According to DFT-PBEsol, hcp Ta (space group P63/mmc) has a volume of 18.1 Å³/atom. When Ta (P-421m) is measured, the volume is 18.41 Å³/atom (diffraction).

At the MACE-MPA-0 (machine-learned potential) level, NiCo2Al2 (space group P3m1) (remark: without LO-TO splitting) shows a top optical phonon of 380 cm-1.

At the MACE-MPA-0 (machine-learned potential) level, a freestanding sheet of titanium nitride iodide (TiNI) (+1% uniaxial strain along a shortest lattice vector) shows an energy relative to the unstrained cell of 0.713 meV/atom and a uniaxial stress, positive in tension of 0.979 N/m.

According to AM05, silver indium telluride (AgInTe2) (space group P-4m2) (remark: doubtful: it includes the strain energy of another functional's geometry) has an energy relative to the I-42d structure of 8.61 meV/atom.

According to DFT-PBEsol, Co2NiSi6 (space group P-3m1) (-2.4% biaxial strain in the (0001) plane) (remark: without LO-TO splitting) has a top optical phonon of 409 cm-1.

At the PET-OMat-S (machine-learned potential) level, TiSiC2 (space group P63mc) shows a bulk modulus of 180 GPa.

According to rev-vdW-DF2, CdPbO2 (space group P4mm) has a calculated band gap of 1.42 eV.

According to DFT-PBEsol, LaScSn (space group I4/mmm) has a bulk modulus of 59 GPa.

According to DFT-PBEsol, chromium gallium carbide MAX phase (space group P63/mmc) has a volume of 10.8 Å³/atom.

At the PET-OMat-S (machine-learned potential) level, In2GaSbAs2 (space group Cm) (remark: without LO-TO splitting) shows a top optical phonon of 229 cm-1.

According to DFT-PBE, a freestanding sheet of PbFI (+0.75% biaxial strain in its plane) has a mean distance to the nearest neighbour of 2.861 Å, a height between the outermost atoms of 6.190 Å, a shortest distance from I to its first shell of neighbours of 3.412 Å and a longest distance from I to its first shell of neighbours of 3.754 Å.

At the DFT-HSE06 level, lead titanium oxide (PbTiO3) (space group R3m) shows a calculated smallest direct gap of 3.679 eV.